Relaxed structures from a DFT study of interstitial K in La2O3 (Ia-3)

They can include metastable forms and reference structures, such as a clean host or a free molecule. Learned potentials proposed many of the starting structures, and made any amorphous part.

A periodic cell (KLa32O48, charge +1), relaxed in r2SCAN:
81
Lattice="0 0 -11.3787 0 11.3787 0 11.3787 0 0" pbc="T T T"
La 2.837 8.864 -11.377
O 4.072 1.458 -10.225
O 7.267 4.217 -10.226
O 1.587 7.138 -10.22
O 9.743 9.873 -10.241
K 1.426 1.427 -9.959
O 10.219 1.536 -9.951
O 1.158 4.073 -9.926
O 4.222 4.541 -9.858
O 6.853 7.256 -9.92
O 4.538 9.77 -9.888
O 7.138 1.164 -9.797
O 9.92 6.821 -9.798
O 1.434 10.22 -9.849
La 5.676 2.84 -8.881
La 0.002 8.525 -8.871
La 8.864 0.008 -8.547
La 2.503 5.676 -8.545
La 8.188 5.683 -8.542
La 3.301 11.26 -8.436
La 5.726 8.493 -8.199
La 11.259 2.948 -8.082
O 1.457 1.159 -7.311
O 4.226 6.824 -7.291
O 7.163 10.211 -7.277
O 4.54 1.526 -7.162
O 6.823 4.095 -7.157
O 9.868 4.569 -7.226
O 1.159 7.268 -7.168
O 10.222 9.803 -7.17
O 7.281 7.143 -6.857
O 9.769 1.497 -6.846
O 1.526 4.222 -6.843
O 4.159 9.868 -6.816
La 11.376 -0.001 -5.702
La 2.839 2.503 -5.707
La 8.492 3.185 -5.657
La 5.685 5.687 -5.698
La 11.368 5.712 -5.666
La 2.842 8.189 -5.701
La 8.54 8.863 -5.703
La 5.719 11.368 -5.672
O 4.094 4.226 -4.56
O 1.586 9.921 -4.564
O 7.254 1.465 -4.531
O 9.785 7.149 -4.531
O 1.164 1.587 -4.245
O 10.211 4.108 -4.22
O 4.526 7.282 -4.24
O 6.853 9.785 -4.236
O 4.217 1.159 -4.116
O 7.142 4.528 -4.102
O 1.465 6.854 -4.128
O 9.915 10.219 -4.109
La 5.683 2.843 -3.194
La 11.371 8.514 -3.216
La 2.513 0.002 -2.861
La 3.184 5.726 -2.891
La 8.168 11.371 -2.872
La 8.861 5.681 -2.844
La 0.007 2.837 -2.519
La 5.681 8.54 -2.523
O 9.871 1.144 -1.641
O 1.495 4.538 -1.614
O 7.148 6.853 -1.599
O 4.214 10.222 -1.582
O 6.82 1.586 -1.463
O 4.568 4.159 -1.515
O 10.219 7.276 -1.47
O 1.144 9.743 -1.513
O 1.537 1.434 -1.166
O 9.802 4.215 -1.162
O 4.107 7.164 -1.173
O 7.275 9.915 -1.166
La 11.147 11.147 -0.239
La 2.947 3.302 -0.124
La 8.525 2.514 -0.004
La 5.712 5.72 -0.016
La 11.377 5.682 -0.007
La 8.512 8.169 -0.014
La 5.681 11.377 -0.007

A periodic cell (KLa32O48, atomic moments summing to 0.4 μB), relaxed in r2SCAN:
81
Lattice="0 0 -11.3787 0 11.3787 0 11.3787 0 0" pbc="T T T"
La 2.836 8.866 -11.368
O 4.052 1.47 -10.207
O 7.271 4.229 -10.225
O 1.597 7.126 -10.211
O 9.727 9.871 -10.176
K 1.366 1.367 -10.017
O 10.184 1.563 -9.937
O 1.178 4.053 -9.915
O 4.229 4.549 -9.852
O 6.855 7.277 -9.929
O 4.53 9.783 -9.876
O 7.125 1.173 -9.787
O 9.928 6.824 -9.809
O 1.446 10.186 -9.823
La 5.678 2.846 -8.878
La 11.377 8.529 -8.868
La 8.193 5.706 -8.558
La 8.864 0.017 -8.547
La 2.507 5.678 -8.539
La 3.291 11.268 -8.428
La 5.724 8.502 -8.204
La 11.266 2.957 -8.093
O 1.468 1.177 -7.332
O 4.225 6.825 -7.287
O 7.155 10.219 -7.278
O 4.549 1.534 -7.156
O 6.825 4.097 -7.16
O 9.872 4.584 -7.232
O 1.159 7.27 -7.156
O 10.23 9.809 -7.18
O 9.779 1.508 -6.854
O 7.276 7.144 -6.867
O 1.534 4.229 -6.836
O 4.151 9.873 -6.8
La 0.005 0.005 -5.718
La 2.846 2.507 -5.707
La 8.501 3.181 -5.659
La 5.687 5.688 -5.696
La 2.825 8.193 -5.679
La 8.544 8.872 -5.718
La 5.735 11.369 -5.658
La 11.368 5.726 -5.65
O 4.095 4.225 -4.558
O 1.576 9.927 -4.561
O 7.278 1.455 -4.53
O 9.762 7.157 -4.527
O 1.174 1.597 -4.259
O 10.218 4.108 -4.228
O 4.515 7.276 -4.241
O 6.858 9.763 -4.227
O 9.9 10.252 -4.218
O 4.229 1.159 -4.114
O 7.142 4.517 -4.109
O 1.453 6.854 -4.108
La 5.705 2.826 -3.191
La 11.3 8.565 -3.174
La 3.179 5.726 -2.883
La 2.517 11.377 -2.856
La 8.871 5.667 -2.84
La 8.211 11.3 -2.819
La 0.016 2.836 -2.519
La 5.666 8.545 -2.513
O 9.871 1.208 -1.656
O 1.507 4.53 -1.604
O 7.156 6.858 -1.621
O 4.204 10.23 -1.576
O 6.823 1.574 -1.458
O 4.585 4.153 -1.512
O 10.252 7.167 -1.485
O 1.207 9.729 -1.514
O 1.563 1.447 -1.199
O 9.807 4.204 -1.154
O 4.105 7.156 -1.165
O 7.166 9.899 -1.132
La 11.075 11.075 -0.308
La 2.957 3.292 -0.118
La 8.564 8.21 -0.084
La 5.666 0.005 -0.002
La 8.528 2.516 -0.008
La 0.005 5.666 0
La 5.726 5.735 -0.015

A periodic cell (KLa32O48, charge +1), relaxed in r2SCAN with forces of up to 0.34 eV/Å left:
81
Lattice="0 0 -11.3787 0 11.3787 0 11.3787 0 0" pbc="T T T"
La 0.009 5.677 -11.365
O 4.118 1.46 -10.236
O 7.256 4.201 -10.232
O 1.621 7.164 -10.207
O 9.794 9.942 -10.228
O 10.21 1.623 -9.9
O 1.175 4.1 -9.911
O 6.839 7.263 -9.938
O 4.53 9.776 -9.917
O 7.159 1.167 -9.786
O 4.227 4.533 -9.797
O 9.943 6.837 -9.799
O 1.486 10.23 -9.816
La 5.658 2.828 -8.876
La 0.148 8.551 -8.892
La 3.185 0.017 -8.565
La 8.891 0.15 -8.516
La 8.172 5.536 -8.546
La 2.522 5.666 -8.528
K 8.536 8.529 -8.527
La 0.034 2.857 -8.19
La 5.54 8.514 -8.173
O 1.47 1.147 -7.277
O 9.907 4.516 -7.283
O 4.201 6.833 -7.25
O 7.123 10.229 -7.268
O 4.514 1.584 -7.158
O 6.857 4.064 -7.163
O 1.168 7.284 -7.161
O 10.228 9.802 -7.122
O 4.064 9.905 -6.862
O 9.813 1.486 -6.831
O 1.578 4.234 -6.842
O 7.268 7.124 -6.832
La 5.678 0.01 -5.699
La 2.839 2.519 -5.679
La 8.536 3.168 -5.665
La 5.699 5.68 -5.676
La 11.364 5.7 -5.698
La 2.826 8.195 -5.658
La 0.014 11.368 -5.683
La 8.513 8.892 -5.534
O 7.269 1.459 -4.532
O 4.102 4.221 -4.521
O 9.783 7.163 -4.517
O 1.587 9.915 -4.512
O 1.167 1.581 -4.221
O 10.223 4.11 -4.232
O 4.531 7.268 -4.228
O 6.832 9.815 -4.198
O 4.22 1.163 -4.107
O 7.151 4.513 -4.1
O 1.452 6.845 -4.111
O 9.905 10.211 -4.067
La 5.675 2.84 -3.168
La 0.022 8.531 -3.164
La 8.871 5.659 -2.861
La 2.519 0.012 -2.836
La 8.196 0.03 -2.826
La 3.165 5.678 -2.847
La 0.012 2.848 -2.52
La 5.668 8.532 -2.519
O 9.915 1.174 -1.584
O 1.465 4.523 -1.581
O 7.163 6.853 -1.617
O 4.232 10.219 -1.582
O 6.848 1.582 -1.457
O 4.522 4.109 -1.468
O 10.232 7.253 -1.485
O 1.152 9.799 -1.457
O 1.581 1.467 -1.161
O 9.797 4.229 -1.154
O 4.1 7.152 -1.171
O 7.285 9.904 -1.172
La 8.551 8.173 -0.147
La 11.365 0.008 -0.007
La 8.531 2.52 -0.02
La 2.849 3.17 -0.014
La 5.676 5.698 -0.005
La 2.861 8.873 -0.031
La 5.699 11.369 -0.004

A periodic cell (KLa64O96, charge +1), relaxed in r2SCAN:
161
Lattice="-11.3787 -11.3787 0 -11.3787 0 -11.3787 0 -11.3787 -11.3787" pbc="T T T"
O -13.016 -12.881 -21.613
K -21.333 -21.333 -21.332
O -15.915 -15.494 -21.29
O -18.542 -18.219 -21.229
La -14.555 -17.077 -19.904
La -13.892 -11.372 -19.918
La -17.07 -14.226 -19.584
La -11.502 -8.429 -19.457
O -18.539 -15.924 -18.668
O -15.604 -12.536 -18.655
O -9.918 -10.225 -18.688
O -18.22 -21.229 -18.541
O -15.925 -18.668 -18.538
O -12.539 -12.951 -18.542
O -21.23 -18.542 -18.219
O -15.487 -15.61 -18.228
O -12.983 -9.88 -18.221
La -14.226 -19.584 -17.07
La -17.072 -17.072 -17.072
La -19.904 -14.554 -17.077
La -14.228 -13.895 -17.072
La -11.379 -11.379 -17.078
La -8.54 -8.877 -17.083
O -15.494 -21.29 -15.915
O -18.67 -18.538 -15.924
O -12.967 -15.606 -15.912
O -9.799 -12.839 -15.933
O -15.495 -9.918 -15.904
O -12.535 -18.655 -15.605
O -18.228 -15.486 -15.61
O -15.912 -12.967 -15.606
O -10.218 -9.789 -15.625
O -12.551 -7.272 -15.598
O -15.609 -18.228 -15.487
O -21.289 -15.916 -15.494
O -9.918 -15.903 -15.495
O -12.844 -12.533 -15.493
O -7.157 -10.217 -15.497
La -17.077 -19.904 -14.556
La -11.388 -14.221 -14.559
La -3.214 -11.38 -14.253
La -19.583 -17.068 -14.224
La -13.894 -17.072 -14.227
La -14.559 -11.387 -14.221
La -8.867 -11.382 -14.233
La -13.897 -5.695 -14.213
La -11.372 -19.918 -13.892
La -17.071 -14.228 -13.894
La -5.693 -14.214 -13.897
La -11.384 -8.537 -13.898
O -12.881 -21.613 -13.014
O -9.879 -18.221 -12.984
O -15.605 -15.913 -12.966
O -18.541 -12.538 -12.95
O -7.152 -12.534 -12.972
O -12.854 -10.219 -12.967
O -9.921 -6.851 -12.971
O -21.613 -13.014 -12.881
O -10.219 -12.968 -12.853
O -6.857 -7.273 -12.85
O -12.532 -15.493 -12.843
O -15.933 -9.8 -12.839
O -4.538 -9.791 -12.845
O -12.542 -4.09 -12.844
O -7.271 -15.596 -12.55
O -12.951 -18.544 -12.538
O -18.654 -15.604 -12.534
O -15.492 -12.844 -12.533
O -4.09 -12.843 -12.542
O -9.802 -9.921 -12.549
O -12.971 -7.153 -12.534
La -8.428 -19.456 -11.502
La -11.377 -17.08 -11.379
La -5.666 -17.037 -11.382
La -14.221 -14.558 -11.387
La -19.918 -13.892 -11.373
La -8.536 -13.897 -11.383
La -17.077 -11.38 -11.377
La -11.387 -11.387 -11.389
La -5.691 -11.383 -11.38
La -14.233 -8.868 -11.381
La -2.849 -8.867 -11.375
La -8.54 -8.212 -11.385
La -11.38 -5.69 -11.384
La -5.696 -5.699 -11.389
La -14.253 -3.215 -11.381
O -9.788 -15.625 -10.218
O -12.967 -12.853 -10.219
O -18.687 -9.918 -10.224
O -7.278 -9.923 -10.224
O -15.498 -7.157 -10.217
O -4.106 -7.167 -10.223
O -9.8 -4.223 -10.223
O -10.224 -18.688 -9.917
O -15.904 -15.496 -9.919
O -18.222 -12.984 -9.881
O -6.85 -12.971 -9.922
O -12.55 -9.803 -9.922
O -1.153 -9.84 -9.939
O -10.224 -7.279 -9.924
O -12.839 -15.934 -9.8
O -9.922 -12.549 -9.803
O -15.626 -10.218 -9.787
O -4.224 -10.224 -9.798
O -7.155 -6.857 -9.8
O -12.844 -4.538 -9.791
O -9.939 -1.153 -9.84
La -11.381 -14.233 -8.867
La -17.085 -8.539 -8.876
La -5.698 -8.545 -8.864
La -11.377 -2.846 -8.865
La -8.876 -17.083 -8.539
La -13.898 -11.384 -8.537
La -8.213 -11.387 -8.542
La -8.866 -5.697 -8.545
La -3.194 -5.692 -8.549
La -19.456 -11.502 -8.429
La -11.387 -8.542 -8.212
La -5.656 -2.885 -8.195
O -15.598 -12.552 -7.271
O -9.924 -10.224 -7.279
O -12.85 -6.856 -7.273
O -7.151 -4.545 -7.277
O -10.216 -15.497 -7.157
O -12.534 -12.971 -7.153
O -6.859 -9.803 -7.154
O -4.545 -7.277 -7.151
O -1.509 -6.801 -7.226
O -10.224 -4.105 -7.166
O -7.272 -12.85 -6.858
O -9.802 -7.155 -6.858
O -4.099 -4.237 -6.853
O -12.971 -9.922 -6.85
O -7.225 -1.51 -6.802
La -14.212 -13.899 -5.696
La -17.037 -11.383 -5.666
La -11.383 -11.381 -5.69
La -5.697 -11.389 -5.696
La -8.545 -8.866 -5.697
La -2.885 -8.193 -5.657
La -11.389 -5.695 -5.698
La -5.695 -5.696 -5.693
La -0.004 -5.665 -5.659
La -8.549 -3.194 -5.691
O -9.789 -12.843 -4.537
O -7.278 -7.151 -4.544
O -1.594 -4.232 -4.525
O -10.223 -9.8 -4.223
O -6.851 -4.097 -4.236
O -4.525 -1.595 -4.232
O -12.843 -12.543 -4.09
O -7.164 -10.224 -4.107
O -4.235 -6.853 -4.097
La -11.379 -14.253 -3.215
La -5.691 -8.549 -3.193
La -8.191 -5.654 -2.885
La -8.862 -11.374 -2.845
O -4.231 -4.527 -1.595
O -6.801 -7.224 -1.509
O -9.84 -9.939 -1.152
La -0.235 -0.236 -0.235

A periodic cell (KLa64O96, atomic moments summing to 0.4 μB), relaxed in r2SCAN:
161
Lattice="-11.3787 -11.3787 0 -11.3787 0 -11.3787 0 -11.3787 -11.3787" pbc="T T T"
O -13.023 -12.879 -21.545
K -21.387 -21.387 -21.387
O -15.911 -15.476 -21.301
O -18.533 -18.211 -21.22
La -14.549 -17.059 -19.924
La -13.897 -11.367 -19.914
La -17.068 -14.225 -19.59
La -11.493 -8.428 -19.464
O -18.537 -15.924 -18.66
O -9.916 -10.22 -18.691
O -15.612 -12.535 -18.647
O -18.212 -21.219 -18.533
O -15.925 -18.66 -18.537
O -12.533 -12.951 -18.525
O -21.22 -18.533 -18.212
O -15.483 -15.605 -18.235
O -12.973 -9.88 -18.207
La -14.225 -19.591 -17.069
La -17.066 -17.066 -17.067
La -19.926 -14.55 -17.059
La -14.228 -13.89 -17.076
La -11.377 -11.382 -17.078
La -8.534 -8.875 -17.072
La -11.381 -5.652 -17.018
O -15.476 -21.301 -15.912
O -18.659 -18.538 -15.926
O -12.971 -15.602 -15.914
O -9.797 -12.845 -15.932
O -15.5 -9.923 -15.908
O -12.535 -18.648 -15.613
O -18.235 -15.484 -15.606
O -15.913 -12.972 -15.603
O -10.216 -9.791 -15.624
O -12.549 -7.279 -15.599
O -15.605 -18.235 -15.484
O -21.301 -15.912 -15.475
O -9.923 -15.908 -15.5
O -12.844 -12.533 -15.488
O -7.151 -10.224 -15.493
La -17.058 -19.925 -14.551
La -11.387 -14.225 -14.562
La -19.591 -17.069 -14.226
La -13.889 -17.075 -14.229
La -14.562 -11.387 -14.226
La -8.867 -11.385 -14.233
La -3.167 -11.447 -14.198
La -13.895 -5.707 -14.214
La -11.367 -19.914 -13.896
La -17.075 -14.229 -13.889
La -5.707 -14.215 -13.896
La -11.385 -8.544 -13.895
O -12.879 -21.545 -13.022
O -9.88 -18.207 -12.972
O -15.602 -15.913 -12.972
O -18.524 -12.533 -12.952
O -7.184 -12.537 -12.971
O -12.855 -10.232 -12.969
O -9.914 -6.87 -12.974
O -21.545 -13.023 -12.879
O -10.232 -12.969 -12.855
O -6.849 -7.283 -12.852
O -12.514 -4.209 -12.863
O -12.533 -15.487 -12.845
O -15.932 -9.797 -12.845
O -4.541 -9.809 -12.837
O -9.801 -9.928 -12.551
O -12.951 -18.524 -12.534
O -18.648 -15.613 -12.536
O -7.279 -15.599 -12.549
O -4.208 -12.863 -12.516
O -15.487 -12.844 -12.534
O -12.97 -7.184 -12.537
La -8.427 -19.464 -11.493
La -11.381 -17.077 -11.377
La -5.652 -17.017 -11.382
La -14.224 -14.562 -11.388
La -19.913 -13.897 -11.367
La -8.544 -13.895 -11.385
La -17.077 -11.377 -11.382
La -11.386 -11.387 -11.387
La -5.705 -11.384 -11.377
La -14.233 -8.868 -11.385
La -2.851 -8.863 -11.381
La -8.539 -8.217 -11.389
La -11.379 -5.704 -11.382
La -5.696 -5.706 -11.398
La -14.195 -3.167 -11.449
O -9.79 -15.624 -10.215
O -12.968 -12.855 -10.232
O -18.69 -9.915 -10.22
O -7.295 -9.918 -10.213
O -15.492 -7.15 -10.224
O -4.109 -7.161 -10.22
O -9.791 -4.239 -10.221
O -10.219 -18.691 -9.916
O -15.907 -15.5 -9.923
O -18.207 -12.972 -9.88
O -6.871 -12.976 -9.914
O -12.55 -9.801 -9.929
O -1.193 -9.813 -9.92
O -10.212 -7.295 -9.92
O -12.845 -15.932 -9.797
O -9.928 -12.551 -9.801
O -15.624 -10.215 -9.79
O -4.239 -10.221 -9.791
O -7.154 -6.853 -9.807
O -12.837 -4.541 -9.808
O -9.921 -1.193 -9.814
La -11.384 -14.234 -8.867
La -17.072 -8.533 -8.875
La -5.703 -8.545 -8.867
La -11.38 -2.851 -8.863
La -8.874 -17.073 -8.534
La -13.895 -11.385 -8.544
La -8.215 -11.388 -8.54
La -8.866 -5.702 -8.546
La -3.196 -5.693 -8.544
La -19.464 -11.492 -8.428
La -11.387 -8.54 -8.218
La -5.657 -2.886 -8.197
O -15.599 -12.55 -7.279
O -9.918 -10.213 -7.296
O -12.851 -6.85 -7.283
O -7.152 -4.548 -7.282
O -10.223 -15.493 -7.151
O -12.537 -12.97 -7.184
O -6.853 -9.806 -7.154
O -4.548 -7.282 -7.152
O -1.505 -6.802 -7.224
O -10.22 -4.11 -7.161
O -7.283 -12.852 -6.85
O -12.975 -9.914 -6.872
O -9.806 -7.154 -6.854
O -4.108 -4.242 -6.86
O -7.224 -1.506 -6.804
La -14.214 -13.896 -5.708
La -17.019 -11.382 -5.653
La -11.383 -11.377 -5.704
La -5.706 -11.398 -5.697
La -8.545 -8.867 -5.703
La -2.886 -8.197 -5.657
La -11.397 -5.697 -5.706
La -5.696 -5.696 -5.696
La -8.544 -3.197 -5.693
O -9.809 -12.837 -4.542
O -7.281 -7.153 -4.547
O -1.609 -4.224 -4.522
O -12.862 -12.515 -4.208
O -10.22 -9.791 -4.239
O -6.86 -4.109 -4.242
O -4.522 -1.609 -4.224
O -7.161 -10.221 -4.111
O -4.242 -6.861 -4.108
La -11.448 -14.197 -3.167
La -5.693 -8.545 -3.196
La -8.862 -11.381 -2.851
La -8.197 -5.657 -2.886
O -4.224 -4.522 -1.61
O -6.802 -7.223 -1.505
O -9.812 -9.92 -1.193
La -0.302 -0.303 -0.302

A periodic cell (KLa32O48, charge +1), relaxed in HSE06 with forces of up to 0.14 eV/Å left:
81
Lattice="0 0 -11.3787 0 11.3787 0 11.3787 0 0" pbc="T T T"
La 0 5.684 -11.376
O 4.072 1.46 -10.22
O 7.267 4.218 -10.224
O 1.585 7.147 -10.219
O 9.745 9.87 -10.244
K 1.422 1.423 -9.961
O 10.215 1.535 -9.947
O 1.165 4.074 -9.924
O 4.215 4.531 -9.857
O 6.85 7.253 -9.919
O 4.537 9.778 -9.889
O 7.147 1.165 -9.798
O 9.918 6.825 -9.797
O 1.437 10.215 -9.85
La 5.681 2.835 -8.888
La 0.001 8.528 -8.87
La 8.872 0.003 -8.544
La 2.497 5.684 -8.548
La 8.183 5.686 -8.541
La 3.306 11.251 -8.43
La 5.723 8.496 -8.194
La 11.251 2.954 -8.079
O 1.46 1.164 -7.31
O 4.224 6.826 -7.288
O 7.164 10.211 -7.275
O 4.53 1.527 -7.168
O 6.825 4.094 -7.162
O 9.865 4.569 -7.226
O 1.158 7.267 -7.167
O 10.224 9.808 -7.164
O 1.526 4.217 -6.854
O 7.275 7.146 -6.859
O 9.777 1.496 -6.847
O 4.158 9.865 -6.814
La 0.008 -0.001 -5.701
La 2.836 2.498 -5.702
La 8.495 3.192 -5.661
La 5.683 5.681 -5.702
La 11.369 5.707 -5.668
La 2.841 8.183 -5.699
La 8.539 8.866 -5.704
La 5.715 11.371 -5.678
O 4.094 4.224 -4.559
O 1.586 9.919 -4.558
O 7.254 1.465 -4.534
O 9.788 7.148 -4.533
O 1.165 1.585 -4.238
O 10.21 4.108 -4.221
O 4.525 7.276 -4.241
O 6.851 9.79 -4.237
O 4.216 1.16 -4.119
O 7.145 4.525 -4.108
O 1.465 6.85 -4.131
O 9.913 10.221 -4.109
La 5.684 2.842 -3.202
La 11.371 8.509 -3.228
La 2.514 0.002 -2.855
La 3.19 5.725 -2.889
La 8.156 11.371 -2.872
La 8.867 5.681 -2.846
La 0.004 2.842 -2.513
La 5.681 8.539 -2.518
O 9.87 1.141 -1.639
O 1.496 4.538 -1.606
O 7.148 6.851 -1.595
O 4.22 10.225 -1.576
O 6.825 1.588 -1.467
O 4.569 4.159 -1.521
O 10.22 7.275 -1.47
O 1.139 9.746 -1.514
O 1.533 1.438 -1.168
O 9.808 4.22 -1.16
O 4.109 7.164 -1.173
O 7.274 9.914 -1.163
La 11.143 11.143 -0.24
La 2.955 3.306 -0.134
La 5.684 0.01 -0.006
La 8.526 2.514 -0.005
La 5.705 5.715 -0.014
La 8.51 8.158 -0.013
La 2.84 8.872 -0.003

A periodic cell (KLa32O48, net moment 1 μB), relaxed in HSE06 with forces of up to 0.12 eV/Å left:
81
Lattice="0 0 -11.3787 0 11.3787 0 11.3787 0 0" pbc="T T T"
La 2.838 8.868 -11.367
O 4.058 1.472 -10.21
O 7.267 4.23 -10.224
O 1.593 7.124 -10.213
O 9.735 9.872 -10.183
K 1.362 1.361 -10.025
O 10.172 1.569 -9.932
O 1.175 4.059 -9.913
O 4.229 4.551 -9.853
O 6.841 7.277 -9.929
O 4.53 9.789 -9.874
O 7.123 1.173 -9.791
O 9.922 6.826 -9.812
O 1.455 10.172 -9.817
La 5.678 2.846 -8.882
La 0 8.527 -8.871
La 8.87 0.017 -8.55
La 8.18 5.713 -8.561
La 2.502 5.679 -8.538
La 3.296 11.272 -8.428
La 5.72 8.506 -8.198
La 11.267 2.959 -8.089
O 1.468 1.177 -7.33
O 4.224 6.826 -7.286
O 7.156 10.218 -7.273
O 4.548 1.532 -7.156
O 6.825 4.102 -7.163
O 9.87 4.587 -7.238
O 1.162 7.269 -7.157
O 10.227 9.809 -7.184
O 9.785 1.509 -6.854
O 7.266 7.148 -6.868
O 1.53 4.229 -6.837
O 4.147 9.877 -6.802
La 0.004 0.001 -5.72
La 2.844 2.502 -5.706
La 8.501 3.188 -5.664
La 5.685 5.685 -5.699
La 11.368 5.727 -5.652
La 2.826 8.189 -5.677
La 8.543 8.877 -5.718
La 5.733 11.368 -5.657
O 4.1 4.221 -4.56
O 1.572 9.926 -4.561
O 7.271 1.461 -4.538
O 9.77 7.16 -4.528
O 1.171 1.593 -4.261
O 10.218 4.112 -4.23
O 4.515 7.268 -4.239
O 6.858 9.77 -4.226
O 9.9 10.248 -4.219
O 4.226 1.161 -4.118
O 7.144 4.515 -4.114
O 1.46 6.847 -4.116
La 5.707 2.823 -3.197
La 11.303 8.562 -3.179
La 2.514 0 -2.857
La 3.184 5.721 -2.884
La 8.877 5.667 -2.843
La 8.204 11.303 -2.823
La 0.017 2.835 -2.515
La 5.667 8.542 -2.509
O 9.872 1.202 -1.648
O 1.507 4.532 -1.598
O 7.159 6.856 -1.616
O 4.202 10.227 -1.576
O 6.824 1.572 -1.459
O 4.58 4.149 -1.512
O 10.248 7.165 -1.486
O 1.202 9.735 -1.511
O 1.571 1.456 -1.212
O 9.809 4.202 -1.159
O 4.111 7.155 -1.17
O 7.164 9.899 -1.138
La 11.071 11.071 -0.313
La 2.956 3.3 -0.114
La 8.561 8.206 -0.085
La 5.666 0.004 -0.005
La 8.526 2.516 -0.006
La 5.726 5.733 -0.018
La 11.377 5.666 0

A periodic cell (KLa32O48, charge +1), relaxed in DD-RSH-CAM with forces of up to 0.14 eV/Å left:
81
Lattice="0 0 -11.3787 0 11.3787 0 11.3787 0 0" pbc="T T T"
La 11.377 5.684 -11.375
O 4.074 1.46 -10.218
O 7.265 4.218 -10.221
O 1.58 7.149 -10.218
O 9.753 9.872 -10.248
K 1.423 1.424 -9.96
O 10.216 1.534 -9.947
O 1.167 4.075 -9.924
O 4.214 4.528 -9.86
O 6.852 7.249 -9.918
O 4.533 9.784 -9.889
O 1.437 10.217 -9.851
O 7.148 1.167 -9.802
O 9.917 6.828 -9.801
La 5.683 2.835 -8.894
La 0 8.528 -8.875
La 8.878 0.001 -8.547
La 2.492 5.686 -8.549
La 8.18 5.685 -8.539
La 3.309 11.256 -8.432
La 5.722 8.497 -8.19
La 11.256 2.952 -8.075
O 1.46 1.166 -7.309
O 4.223 6.828 -7.285
O 7.163 10.209 -7.273
O 4.527 1.524 -7.169
O 6.827 4.097 -7.162
O 9.868 4.562 -7.226
O 1.16 7.265 -7.167
O 10.221 9.811 -7.165
O 9.783 1.496 -6.851
O 1.523 4.217 -6.857
O 7.27 7.146 -6.862
O 4.158 9.868 -6.821
La 2.835 2.493 -5.7
La 8.495 3.195 -5.662
La 5.683 5.681 -5.702
La 11.368 5.706 -5.669
La 2.842 8.181 -5.699
La 8.538 8.87 -5.704
La 0.009 11.376 -5.701
La 5.714 11.37 -5.679
O 4.097 4.224 -4.556
O 1.583 9.918 -4.555
O 7.25 1.465 -4.532
O 9.793 7.149 -4.531
O 1.166 1.58 -4.237
O 10.208 4.11 -4.222
O 4.522 7.272 -4.24
O 6.854 9.795 -4.237
O 4.216 1.162 -4.121
O 7.145 4.521 -4.112
O 1.465 6.852 -4.135
O 9.914 10.217 -4.112
La 5.684 2.843 -3.205
La 11.372 8.508 -3.23
La 2.509 0.001 -2.854
La 3.194 5.724 -2.888
La 8.153 11.372 -2.873
La 8.871 5.681 -2.847
La 0.003 2.839 -2.507
La 5.681 8.538 -2.514
O 9.873 1.136 -1.632
O 1.496 4.534 -1.601
O 7.148 6.853 -1.59
O 4.22 10.222 -1.573
O 6.828 1.584 -1.468
O 4.562 4.159 -1.518
O 10.216 7.272 -1.469
O 1.134 9.754 -1.512
O 1.531 1.438 -1.167
O 9.811 4.219 -1.163
O 4.112 7.164 -1.175
O 7.272 9.914 -1.167
La 11.148 11.149 -0.234
La 2.953 3.309 -0.129
La 5.684 0.011 -0.007
La 8.527 2.509 -0.006
La 5.704 5.714 -0.015
La 8.509 8.155 -0.011
La 2.838 8.878 -0.005

A periodic cell (KLa32O48, net moment 1 μB), relaxed in DD-RSH-CAM with forces of up to 0.14 eV/Å left:
81
Lattice="0 0 -11.3787 0 11.3787 0 11.3787 0 0" pbc="T T T"
La 2.837 8.874 -11.367
O 4.058 1.472 -10.209
O 7.265 4.23 -10.222
O 1.588 7.125 -10.212
O 9.74 9.872 -10.183
K 1.362 1.361 -10.025
O 10.173 1.567 -9.932
O 1.176 4.058 -9.913
O 4.228 4.548 -9.856
O 6.84 7.272 -9.925
O 4.528 9.794 -9.875
O 7.124 1.175 -9.795
O 9.922 6.83 -9.814
O 1.455 10.173 -9.819
La 5.68 2.846 -8.888
La 0.001 8.529 -8.874
La 8.876 0.016 -8.551
La 8.177 5.711 -8.56
La 2.497 5.681 -8.539
La 3.3 11.275 -8.43
La 5.718 8.505 -8.193
La 11.271 2.957 -8.085
O 1.469 1.179 -7.33
O 4.222 6.829 -7.283
O 7.155 10.216 -7.27
O 4.545 1.529 -7.157
O 6.827 4.104 -7.164
O 9.873 4.582 -7.238
O 1.164 7.267 -7.157
O 10.224 9.811 -7.184
O 9.79 1.509 -6.857
O 7.262 7.148 -6.871
O 1.528 4.228 -6.84
O 4.147 9.88 -6.807
La 0.005 0 -5.72
La 2.843 2.496 -5.704
La 8.502 3.193 -5.665
La 5.683 5.684 -5.701
La 11.369 5.727 -5.652
La 2.826 8.185 -5.678
La 8.542 8.882 -5.718
La 5.733 11.37 -5.657
O 4.102 4.22 -4.557
O 1.569 9.926 -4.556
O 7.267 1.464 -4.539
O 9.775 7.16 -4.527
O 1.173 1.588 -4.26
O 10.216 4.115 -4.229
O 4.512 7.264 -4.239
O 6.859 9.775 -4.226
O 9.901 10.245 -4.223
O 4.226 1.163 -4.119
O 7.144 4.513 -4.119
O 1.463 6.846 -4.12
La 5.706 2.824 -3.201
La 11.304 8.562 -3.183
La 2.511 0.001 -2.855
La 3.188 5.719 -2.884
La 8.882 5.667 -2.843
La 8.201 11.304 -2.823
La 0.017 2.834 -2.509
La 5.667 8.542 -2.504
O 9.873 1.202 -1.643
O 1.507 4.529 -1.592
O 7.159 6.858 -1.611
O 4.201 10.224 -1.573
O 6.828 1.569 -1.46
O 4.575 4.149 -1.51
O 10.245 7.162 -1.485
O 1.202 9.74 -1.51
O 1.569 1.456 -1.211
O 9.811 4.201 -1.161
O 4.114 7.155 -1.173
O 7.161 9.9 -1.141
La 11.073 11.074 -0.31
La 2.954 3.303 -0.111
La 8.561 8.202 -0.084
La 5.667 0.005 -0.007
La 8.528 2.512 -0.006
La 5.726 5.733 -0.017
La 11.374 5.666 0
